DFT results

lithium fluoride, (111) plane strained biaxially by +1% by PBEsol+D3(BJ) → effective mass of electrons 0.88 m₀
rock-salt ZnO [Fm-3m] by LDA → theoretical bandgap 0.90 eV; vs expt.: ZnO (hexagonal): band gap = 3.2 eV (300 K, direct)
wurtzite cadmium selenide, 1 GPa by PBEsol → θ_D from elastic constants 173.9 K; vs expt.: CdSe (P63mc) at ambient pressure: Debye temperature = 180 K
3C-silicon carbide [F-43m], uniaxial strain ε = +4.5% along [111] by HSE06 → theoretical minimum direct energy gap 5.375 eV; vs expt.: unstrained SiC (cubic, F-43m): smallest direct gap = 6.0 eV (300 K)
Cu1 Sc1 Sn1 [F-43m] by PBEsol → incompressibility 95 GPa
rocksalt yttrium mononitride [Fm-3m] by PBEsol (remark: without LO-TO splitting) → top zone-centre optical mode 190 cm-1
tantalum diarsenide [C2/m] by PBEsol → incompressibility 147 GPa
Mo1 N3 Nb2 [P-6m2] by r2SCAN → cell volume per atom 10.6 A^3/atom
hcp scandium, uniaxial strain ε = -4.5% along [0001] by PBE → min. optical phonon freq. at Γ (imag. as negative) 147.9 cm-1
CsCl-type RbBr [Pm-3m] by PBEsol → theoretical minimum direct energy gap 4.184 eV; vs expt.: RbBr (NaCl structure, Fm-3m): band gap = 7.2 eV
hexagonal close-packed aluminum by PBEsol → mass density 2.746 g/cm3, mean distance to the closest neighbouring atom 2.840 Å, lattice constant a 2.840 Å, lattice parameter c 4.670 Å, average distance from Al to its 12 nearest neighbors 2.847 Å; vs expt.: Al (phase not stated): density = 2.7 g/cm³ (4.2 K, 99.7% purity)
ZrSiO4 [I41/amd], at 10 GPa by HSE06@PBE → theoretical minimum direct energy gap 7.493 eV
Al3 As4 B1 [R3m] by PBEsol → mass density 3.937 g/cm3, mean distance to the closest neighbouring atom 2.313 Å, lattice constant a 3.861 Å, lattice parameter c 38.37 Å, mean B-site bond distance (CN = 4) 2.257 Å
Ca1 Sn1 [Cmcm] by BLYP → cell volume per atom 32.2 A^3/atom
2H-zinc(II) sulfide, (0001) plane strained biaxially by +3% by PBEsol → VRH shear modulus G 33.10 GPa, aggregate Young's modulus Y (VRH) 85.01 GPa, elastic tensor component C11 110.0 GPa, elastic tensor component C12 45.19 GPa, elastic tensor component C13 37.69 GPa; vs expt.: unstrained ZnS (P63mc): shear modulus = 33.3 GPa (single crystal), Young's modulus = 87.3 GPa (single crystal), C11 = 131.2 GPa, C12 = 59 GPa (single crystal, ultrasonic), C13 = 50.9 GPa
B1 lanthanum phosphide, 2 GPa by LDA (remark: doubtful) → electronic density of states near the Fermi level (within about 0.2 eV) 0.126 states/eV per atom